Computed values

At the DFT (PBEsol) level, SrAgGe3 (I4mm) shows a mean atomic volume of 21.4 Å³ per atom. According to PET-MAD-S 1.6 (machine-learned potential), BaAuIn3 (I4mm) (-2% biaxial strain in the (110) plane) (remark: without LO-TO splitting) has a highest Γ-point phonon frequency of 161 cm-1. At the DFT (PBEsol) level, Sr2Ir3Ag (R-3m) (remark: doubtful) shows a room-temperature resistivity of 144.3 micro-ohm cm. According to PET-OMAD-S (machine-learned potential), GaAlSe3 (R32) has a bulk modulus B_0 of 75 GPa. At the DFT (PBEsol) level, TiZnSi (Cmcm) shows a room-temperature resistivity of 44.7 micro-ohm cm. According to SG4, ordered In0.5Ga0.5As0.25Sb0.75 (Pmm2) (+2% biaxial strain in the (100) plane) has a frequency of the lowest Γ-point optical mode (negative values denote imaginary frequencies) of 36.71 cm-1. According to DFT (r2SCAN), CuAu-I ordered InGaAs2 (P-4m2) (+3% uniaxial strain along [001], other dimensions held) has an average nearest-neighbour interatomic distance of 2.543 angstrom, a smallest first-neighbour distance of indium of 2.648 angstrom and a longest In–neighbour distance in the first coordination sphere of 2.648 angstrom. According to AM05, Ta3Si (Pm-3m) has a formation energy from the elements of -0.20 eV/atom. Experimentally, Ta3Si (P42/n) has a formation enthalpy of -154 kJ/mol (298 K). At the hybrid DFT (HSE06) level, BaPdZnAl (R3m) shows a mean atomic volume of 25.3 Å³ per atom. At the PET-OMat-S (machine-learned potential) level, ZrNiAl (P6_3/mmc) shows a G_Hill of 46.51 GPa, a Young's modulus (Voigt–Reuss–Hill average) of 124.9 GPa, a single-crystal elastic constant C11 of 191.7 GPa, a single-crystal elastic constant C12 of 138.9 GPa, a single-crystal elastic constant C13 of 72.59 GPa and a single-crystal elastic constant C33 of 239.0 GPa. According to r2SCAN-L, In2NP (R3m) has a mean atomic volume of 20.5 Å³ per atom. At the DFT (PBEsol) level, alpha-quartz silicon dioxide (P3_221) (remark: without LO-TO splitting) shows a highest Γ-point phonon frequency of 1140 cm-1. Experimentally, it has a highest zone-centre phonon of 1157 cm⁻¹ (1.5 K, infrared reflectivity fit). According to MACE-MPA-0 (machine-learned potential), CdZn4S4Te (R3m) has a mean atomic volume of 23.2 Å³ per atom. According to DFT (r2SCAN), Pt2Mo-type VNi2 (-0.8% biaxial strain in the (001) plane) (remark: without LO-TO splitting) has a highest Γ-point phonon frequency of 287 cm-1. According to DFT (PBEsol), LN-type zinc tin trioxide (+4.5% uniaxial strain along [1-100]) (remark: doubtful) has a mean high-frequency relative permittivity of 5.116 and a directionally averaged long-wavelength refractive index of 2.262. According to DFT-LDA, Sr3AsCl3 (Pm-3m) has a mean atomic volume of 29.8 Å³ per atom. At the DFT (r2SCAN) level, Ta2NbCN2 (Pm) (+1.5% shear strain between [100] and [010]) shows a density of electronic states g(E) within roughly 0.2 eV on either side of the Fermi level of 0.213 states/eV per atom, an E(ε) − E(0) of 1.223 meV/atom and a shear stress τ of 2.241 GPa. According to MACE-MPA-0 (machine-learned potential), TaRhRu2 (I-4m2) has a formation energy from the elements of -0.27 eV/atom. According to MACE-MPA-0+D3(BJ) (machine-learned potential), ordered ScOI0.5Br0.5 (C2/m) (remark: doubtful: the cell and its end members may not have kept one structure) has an energy of mixing ΔE_mix (reference states: ScOI and ScOBr, both in space group C2/m) of 9.127 meV/atom. At the SevenNet-l3i5 (machine-learned potential) level, MoPt2Ag (P4/mmm) shows a frequency of the lowest Γ-point optical mode (negative values denote imaginary frequencies) of 56.31 cm-1. At the DFT-LDA level, scheelite calcium tungsten oxide (+2.25% shear strain between [110] and [001]) shows a calculated lowest direct band-gap energy E_dir of 4.036 eV. According to DFT (r2SCAN), NbHfTaC3 (Imm2) (on the lattice of VHfTaC3) has an average nearest-neighbour interatomic distance of 2.203 angstrom and an average distance from the Nb site to its 6 nearest neighbors of 2.217 angstrom. According to DFT (r2SCAN), B4NAs3 (Pmm2) has a density of 5.049 g/cm^3, an average nearest-neighbour interatomic distance of 1.831 angstrom, an a of 3.217 angstrom, a b of 6.435 angstrom, a unit-cell parameter c of 4.480 angstrom and a mean distance between the B site and its first-shell neighbors of 1.865 angstrom. According to rev-vdW-DF2, La3Tl2 (Immm) has a mean atomic volume of 33.6 Å³ per atom.